Crystal & Symmetry & Case & Functional & Remark & Calculated band-gap energy [eV] & observed \\
\hline
orthorhombic InVO$_4$ & - & - & PBE0 & - & 5.28 & - \\
(010)-oriented C3 Hf1 Nb1 Ta1 surface & Imm2, orthorhombic & slab thickness = 6.7 Å & WC & - & 0.00 & - \\
Cd1 Se2 Zn1 & P3m1, trigonal & - & HSE06@PBE & - & 1.45 & Cd1 Se2 Zn1 (alloy, F-43m): band gap 2.1 eV (experimental value quoted from Adachi's 2009 compilation) \\
Ge1 Ru2 Si1 & P2$_1$, monoclinic & - & HSE03 & doubtful: the step to a band edge, which was taken from another method's bands, may not hold here & 0.46 & RuSi0.5Ge0.5 (alloy, P213): band gap 0.2 eV (electrical transport) \\
MgZn2Te3 & P3m1 & (11-20) surface, 8.7 Å film & SCAN & - & 2.38 & - \\
CuPt-ordered InGaSb2 & R3m & (11-20) surface, 4.5 Å film & DFT-LDA & - & 0.99 & bulk Ga0.5In0.5Sb (alloy, F-43m): band gap 0.34 eV \\
(11$\bar{2}$0)-oriented K1 S2 Y1 surface & R$\bar{3}$m, rhombohedral & slab thickness = 8.1 Å & hybrid DFT (HSE06) & - & 3.50 & K1 S2 Y1 (R-3m): band gap 4.01 eV (doped, band edge in photoluminescence excitation) \\
F1 H1 Na2 & P4/mmm, tetragonal & - & HSE06@PBE & - & 4.76 & - \\
Pb1 S1 & P6$_3$mc, hexagonal & - & DFT-LDA & - & 0.33 & Pb1 S1 (NaCl type, Fm-3m): band gap 0.42 eV (300 K, direct) \\
(100)-oriented t-HfO$_2$ surface & - & slab thickness = 10.8 Å & HSE06@PBE & - & 5.54 & bulk HfO2 (phase not stated): band gap 5.8 eV (approximate value) \\
SnPtS4 & P2/m & sheet, 1 layer & HSE06@PBE & - & 2.05 & - \\
Al3In2GaP3As3 & Cm & - & HSE06@PBE & - & 2.09 & - \\
As6 In10 P1 Sb3 & P1, triclinic & - & rSCAN & doubtful: so small a gap may close between the k-points & 0.08 & - \\
Ti2CrN3 & Immm & (010) surface, 8.4 Å film & DFT (PBE) & - & 0.00 & - \\
Al1 As1 & - & (110)-cut slab, slab thickness of about 10 Å & rSCAN & - & 1.11 & - \\
HgZnTe2 & P3m1 & (11-20) surface, 6.8 Å film & HSEsol & - & 2.10 & - \\